| Formula | Symmetry | Case | Functional | Remark | Result | experiment |
|---|---|---|---|---|---|---|
| Hg<sub>2</sub>Cd<sub>2</sub>S<sub>3</sub>Te | Cm, monoclinic | - | SevenNet-l3i5 (machine-learned potential) | without LO-TO splitting | highest-frequency Γ mode without LO–TO splitting 259 cm-1 | - |
| HfMn2Al5 | I4/mmm | - | DFT-r2SCAN | doubtful: it includes the strain energy of another functional's geometry | E<sub>form</sub> -0.39 eV atom⁻¹ | - |
| TiW2Mn | P4/nmm | - | WC | - | density of states N(E) averaged over approximately E<sub>F</sub> ± 0.2 eV 0.575 states/eV per atom | - |
| Zr<sub>2</sub>IrNiGe<sub>4</sub> | Pm, monoclinic | -1.5% axial strain in the [001] direction | DFT-PBEsol | - | mean atomic volume 16.8 Å³/atom | - |
| In3AlGa2P3Sb3 | P31m | P31m order with 33% unlike pairs | PET-MAD-S 1.6 (machine-learned potential) | - | mean atomic volume 27.3 Å³/atom | - |
| Hf<sub>3</sub>PAs | Cmcm, orthorhombic | - | DFT-HSE06 | - | E<sub>form</sub> -0.93 eV atom⁻¹ | - |
| MgLa2Co2 | Cmmm | -2.4% uniaxial strain along [001] | BEEF-vdW | - | density of states N(E) averaged over approximately E<sub>F</sub> ± 0.2 eV 1.213 states/eV per atom; spin polarization near the Fermi level -36.01 %; maximum site-projected spin moment 0.835 μ_B | - |
| BaBiN<sub>3</sub> | Pm-3m, cubic | - | PBEsol+SOC | - | density of states N(E) averaged over approximately E<sub>F</sub> ± 0.2 eV 1.107 states/eV per atom | - |
| Ba<sub>3</sub>FeSn<sub>2</sub>O<sub>9</sub> | P-3m1, trigonal | - | PBEsol+SOC | - | density of states N(E) averaged over approximately E<sub>F</sub> ± 0.4 eV 0.148 states/eV per atom; maximum site-projected spin moment 3.198 μ_B; maximum on-site orbital magnetic moment (absolute value) 0.014 μ_B | - |
| Na<sub>2</sub>Ba<sub>2</sub>UO<sub>2</sub>S<sub>4</sub> | P-1, triclinic | +2.4% axial strain in the [001] direction | DFT-r2SCAN | - | mean atomic volume 23.6 Å³/atom | unstrained Na2Ba2UO2S4 (P-1): volume = 22.92 Å³/atom (100 K, diffraction) |
| Mg2RuGa | P63/mmc | - | TM | - | mean atomic volume 17.2 Å³/atom | - |
| Heusler TiCo2Sn | Fm-3m | +3% biaxial strain in the (110) plane, other dimensions held | DFT (LDA) | - | net spin moment 0.40 μB per atom | TiCo2Sn (Fm-3m): net moment = 0.492 μB/atom (at 5 K, by SQUID magnetometry, on a polycrystal) |
| KLuS<sub>2</sub> (potassium lutetium sulfide) | P6<sub>3</sub>/mmc, hexagonal | - | DFT-HSE06 | - | mean atomic volume 25.0 Å³/atom | KLuS2 (R-3m): volume = 24.61 Å³/atom (301 K, diffraction) |
| Cu<sub>3</sub>AgCd<sub>2</sub>Si<sub>2</sub>Se<sub>4</sub>Te<sub>4</sub> | C2, monoclinic | fixed Cu<sub>3</sub>AgCd<sub>2</sub>Si<sub>2</sub>S<sub>4</sub>Te<sub>4</sub> cell | DFT-r2SCAN | - | average nearest-neighbor distance 2.412 Å; average of the 4 shortest interatomic distances from the Se site 2.446 Å | - |
| C<sub>3</sub>H<sub>20</sub>Cl<sub>2</sub>N<sub>2</sub>O<sub>5</sub>Pt | P-1, triclinic | at a pressure of 1.5 GPa | r2SCAN+D3(BJ) | without LO-TO splitting | highest-frequency Γ mode without LO–TO splitting 3776 cm-1 | - |
| MnNiSi4 | P4/mmm | - | DFT-PBEsol | - | mean atomic volume 12.7 Å³/atom | - |
| Ga2AlP3 | C222 | - | DFT-HSE06 | - | calculated VBM–CBM gap 2.30 eV | - |
| Ba2Mg6In | P-3m1 | - | DFT-PBEsol | - | E<sub>form</sub> -0.12 eV atom⁻¹ | - |
| Sc<sub>2</sub>O<sub>3</sub> (scandium oxide) | Pbca, orthorhombic | +3.6% biaxial strain parallel to (100) | PET-OMAD-S (machine-learned potential) | - | total energy per atom referenced to zero strain 25.54 meV/atom; average of the two in-plane principal stresses (tension taken as positive) 9.505 GPa | - |
| Ga4Al2As3Bi3 | P3m1 | - | PET-OMAD-S (machine-learned potential) | - | min. optical phonon freq. at Γ (imag. as negative) 22.35 cm-1 | - |
| CsPrCdSe<sub>3</sub> | Cmcm, orthorhombic | (001) biaxial strain, ε<sub>∥</sub> = -3%, ε<sub>⊥</sub> = 0 | DFT-PBEsol | - | average nearest-neighbor distance 2.801 Å; minimum first-shell coordination distance d<sub>min</sub> of Se 2.588 Å; longest Se–X distance (X = first-shell neighbor) 2.962 Å | - |
| ordered Sc<sub>0.625</sub>Ga<sub>0.375</sub>N | Cmmm, orthorhombic | - | DFT-HSE06 | - | calculated E<sub>g</sub>^dir 1.874 eV; energy difference ΔE with respect to the P2/m ordered configuration 12.87 meV/atom | - |
| C<sub>8</sub>H<sub>4</sub>Cr<sub>2</sub>S<sub>8</sub>P<sub>2</sub> | Cmce, orthorhombic | - | r2SCAN+rVV10 | - | D<sub>calc</sub> 1.784 g/cm3; average nearest-neighbor distance 1.538 Å; a 13.99 Å; lattice parameter b 12.58 Å; unit-cell parameter c 11.06 Å; d<sub>avg</sub> (S site to first-shell neighbours) 1.549 Å | - |
| 1T-titanium ditelluride | P-3m1, trigonal | -1% axial strain in the [11-20] direction | vdW-DF2 | - | density of states N(E) averaged over approximately E<sub>F</sub> ± 0.2 eV 0.546 states/eV per atom; mean carrier speed at the Fermi energy 2.541 10⁵ m/s; total energy per atom referenced to zero strain 0.637 meV/atom; uniaxial stress (tension positive) -0.680 GPa | - |